crystal	space group	experiment	functional	remark	result
RhAl	P4mm, No. 99	-	r2SCAN+rVV10	-	density of states within about 0.2 eV of the Fermi energy 0.510 states/eV per atom
NaSrIrH6	P3m1, No. 156	-	HSE06	-	theoretical electronic band gap 4.09 eV
KOsF6	R-3, No. 148	volume 15.14 Å³/atom (diffraction)	PBEsol	-	volume per atom 15.4 Å³/atom
ordered Ti0.25Hf0.25Zr0.5	Cmmm, No. 65	-	OFR2	doubtful: it includes the strain energy of another functional's geometry	formation energy from the elements 0.10 eV/atom